Task: estimate the HSE06 result for β-ZrMo2O8 (-2% uniaxial strain along [100]).
Answer: theoretical Eg (direct) 4.455 eV

Q: What does HSE06 give for K2CaMgAs2 (space group P-4m2)?
A: The theoretical Eg (direct) is 1.948 eV, the arithmetic mean of the Voigt and Reuss shear moduli is 15.89 GPa, the VRH Young's modulus is 39.83 GPa, the elastic constant C11 is 56.57 GPa, the elastic constant C12 is 10.51 GPa and the elastic constant C13 is 16.22 GPa.

Task: estimate the evGW0@r2SCAN result for Au2BrI (space group P-421m) (-0.5% uniaxial strain along [110]).
Answer: theoretical Eg (direct) 2.690 eV

Task: estimate the HSE06 result for Rb2CaMgF6 (space group Fm-3m) (at 1.5 GPa).
Answer: theoretical Eg (direct) 9.255 eV

Q: What does MGGAC give for CaBi2O6 (space group P-31m) (-1% biaxial strain in the (0001) plane)?
A: The theoretical Eg (direct) is 2.670 eV.

Task: estimate the HISS result for Sn2MgO2Cl2 (space group C2/m).
Answer: theoretical Eg (direct) 3.774 eV

Task: estimate the HSE06 result for GeCu2O4 (space group C2/c) (+2.4% uniaxial strain along [100], other dimensions held).
Answer: theoretical Eg (direct) 3.675 eV, largest local spin magnetic moment μ_spin 0.764 μB, strain energy Es 7.062 meV atom⁻¹ and uniaxial tensile stress (negative in compression) 8.506 GPa
In experiments on unstrained GeCu2O4 (I41/amd), the ordered moment is 0.89 μB (for Cu, 2 K, neutron powder diffraction).

Q: What does HSE06 give for MgCu2GeSe3Te (space group Cm) (on the lattice of MgCu2SiSe3Te)?
A: The theoretical Eg (direct) is 1.211 eV.